{"compound": "Fe3Pd(0 1 0) surface", "space_group": "Cmmm, No. 65", "system": "8.4 Å film", "method": "GGA-PBE", "mean nearest-neighbour (NN) spacing [Å]": 2.497, "z_max − z_min of the slab's atomic positions [Å]": 6.932, "shortest interatomic distance d_min [Å]": 2.441}
{"compound": "NbMoN2", "space_group": "P-6m2", "method": "SevenNet-l3i5 (machine-learned potential)", "ΔHf [eV/atom]": -0.59}
{"compound": "SrIn2As2", "space_group": "P63/mmc", "system": "(11-20) surface, 8.6 Å film", "method": "GGA-PBE", "VBM depth below vacuum [eV]": 3.62}
{"compound": "RuNi", "system": "film with its surfaces parallel to the (110) planes, about 9 Å thick ({100} on the underlying cubic axes)", "method": "GGA-PBE", "density of electronic states g(E) within roughly 0.2 eV on either side of the Fermi level [states/eV per atom]": 1.601}
{"compound": "GeSi5N8", "space_group": "Pm", "system": "Ga substituting for Si (site 4 of 5), 10% Ga", "method": "r²SCAN", "remark": "doubtful: the moment doesn't fit the electron count, so bands are partly filled on this k-mesh", "M_tot per cell [Bohr magnetons]": 0.732, "maximum site-projected spin moment [Bohr magnetons]": 0.191}
{"compound": "Na3LiH4", "space_group": "Pm-3m, No. 221", "method": "r2SCAN+D3(BJ)-ATM", "relative permittivity εr (electronic contribution, averaged over directions)": 3.019}
{"compound": "low-cristobalite GaPO4", "observed": "GaPO4 (P3121): band gap 7.1 eV", "method": "HSE06@PBE", "calculated band gap Eg [eV]": 6.51}
{"compound": "ZnTe", "space_group": "F-43m, No. 216", "observed": "band gap 2.26 eV (cubic, 300 K)", "method": "GGA-PBE", "calculated maximum gap around the Fermi energy [eV]": 1.449, "calculated HOMO-LUMO energy gap ΔEHL [eV]": 1.449}
{"compound": "InAl2As2Sb", "space_group": "Imm2", "method": "PET-OMAD-S (machine-learned potential)", "cell volume per atom [Å³ per atom]": 26.4}
{"compound": "rock-salt LiCl", "space_group": "Fm-3m", "system": "(110) surface, 16.1 Å film", "method": "LDA", "VBM depth below vacuum [eV]": 6.77}
{"compound": "body-centered cubic W(1 1 1) surface", "system": "15.6 Å film", "observed": "W (Im-3m): mean surface energy 2.9 J/m²", "method": "spline MEAM (force field)", "E_surf [J m-2]": 3.82}
{"compound": "TiNiSi2(1 0 0) surface", "space_group": "Pmmn, No. 59", "system": "7.7 Å film", "method": "GGA-PBEsol", "density of electronic states g(E) within roughly 0.2 eV on either side of the Fermi level [states/eV per atom]": 0.549}
{"compound": "Sb4SeTe5", "system": "ultrathin sheet", "method": "PBEsol+D3(BJ)", "VBM depth below vacuum [eV]": 4.90}
{"compound": "Li2BrI", "space_group": "P3m1, No. 156", "system": "neutral missing Br atom, 36-atom cell", "method": "GGA-PBEsol", "average outward displacement of the defect's nearest neighbors [Å]": -0.088, "max. displacement of host atoms [Å]": 0.261}
{"compound": "GaAlS3(0 0 1) surface", "space_group": "C2/m, No. 12", "system": "6.8 Å film", "method": "r²SCAN", "E_surf [J m-2]": 0.68}
{"compound": "Ti6CN5", "space_group": "Cmmm", "method": "r²SCAN", "ΔHf [eV/atom]": -1.82}
{"compound": "AuGaAl(11-20) surface", "space_group": "R-3m, No. 166", "system": "6.4 Å film", "method": "GGA-PBEsol", "remark": "doubtful", "density of electronic states g(E) within roughly 0.2 eV on either side of the Fermi level [states/eV per atom]": 0.423}
{"compound": "Sb2SeTe2", "space_group": "R3m", "system": "sheet, 1 layer", "observed": "bulk Sb2SeTe2 (alloy, R-3m): band gap 0.42 eV (98 K, FTIR)", "method": "optB88-vdW", "calculated lowest direct bandgap [eV]": 0.937}
{"compound": "AgFeAs(0 0 1) surface", "space_group": "P4/nmm, No. 129", "system": "12.0 Å film", "method": "GGA-PBEsol", "remark": "doubtful", "density of electronic states g(E) within roughly 0.2 eV on either side of the Fermi level [states/eV per atom]": 0.495}
{"compound": "Si8GeC5Sn2", "space_group": "P3m1", "method": "LDA", "remark": "doubtful: it includes the strain energy of another functional's geometry", "mixing enthalpy with respect to P3m1 Si4Ge3Sn and P3m1 Si4C3Sn [meV atom⁻¹]": 47.60}
{"compound": "In4TeSeS2", "space_group": "P3m1, No. 156", "method": "HSE", "calculated maximum gap around the Fermi energy [eV]": 0.861, "calculated HOMO-LUMO energy gap ΔEHL [eV]": 0.861}
{"compound": "SnSi3", "space_group": "I-42d", "method": "GGA-PBE", "density [g/cm3]": 4.519, "mean nearest-neighbour (NN) spacing [Å]": 2.576, "a [Å]": 7.232, "c [Å]": 5.703, "average nearest-neighbor distance around Sn (CN = 6) [Å]": 2.838, "average nearest-neighbor distance around Si (CN = 6) [Å]": 2.696}
{"compound": "Pt2TiAl6", "space_group": "C2/m, No. 12", "system": "Pb substitutional on Al (4-fold site), 1 in 24", "method": "r²SCAN", "density of electronic states g(E) within roughly 0.4 eV on either side of the Fermi level [states/eV per atom]": 0.556}
{"compound": "GaSbTe3", "space_group": "R3m, No. 160", "system": "ultrathin sheet, 1 layer", "method": "PBE+D3(BJ)", "ΔHf [eV/atom]": -0.05}